{"compound": "SrPbTeO6", "space_group": "P312, trigonal", "system": "on the lattice of SrSnTeO6", "method": "PBE0", "calculated direct band gap [eV]": 4.688}
{"compound": "CaScAu", "space_group": "P-62m, hexagonal", "method": "GGA-PBEsol", "remark": "without LO-TO splitting", "highest Γ-point phonon frequency [cm-1]": 271}
{"compound": "TiPt8", "space_group": "I4/mmm, tetragonal", "system": "-1% uniaxial strain along [001]", "method": "r2SCAN meta-GGA", "unit-cell edge length a [Å]": 8.394, "c-axis lattice parameter [Å]": 3.876, "density ρ [g/cm^3]": 19.56, "avg. NN distance rNN [Å]": 2.733, "minimum distance from Ti to its nearest neighbors [Å]": 2.728, "largest Ti–ligand distance in the first coordination shell [Å]": 2.765, "measured": "unstrained TiPt8 (I4/mmm): a = 8.312, c = 3.897 Å (diffraction)"}
{"compound": "SrCaIrPtSn4", "space_group": "Amm2", "system": "+1% biaxial strain in the (001) plane, other dimensions held", "method": "PET-OMat-S (machine-learned potential)", "strain energy [meV per atom]": 2.367, "⟨σ∥⟩ (tension positive) [GPa]": 1.518}
{"compound": "MgZnInAl2", "space_group": "I4mm, tetragonal", "method": "GGA-PBEsol", "heat of formation [eV/atom]": 0.03}
{"compound": "potassium ytterbium selenide (KYbSe2)", "space_group": "P6_3/mmc, hexagonal", "method": "GGA-PBEsol", "mean atomic volume [Å³/atom]": 27.2, "measured": "KYbSe2 (R-3m): volume 27.68 Å³/atom (293 K, diffraction)"}
{"compound": "Ag2ZnGeSe2Te2", "space_group": "P1", "method": "r2SCAN meta-GGA", "remark": "doubtful: it includes the strain energy of another functional's geometry", "heat of formation [eV/atom]": -0.20}
{"compound": "Fe7InN2", "space_group": "Fm-3m, cubic", "system": "-0.75% biaxial strain in the (001) plane", "method": "HSE06 hybrid DFT", "calculated E_gap [eV]": 0.00}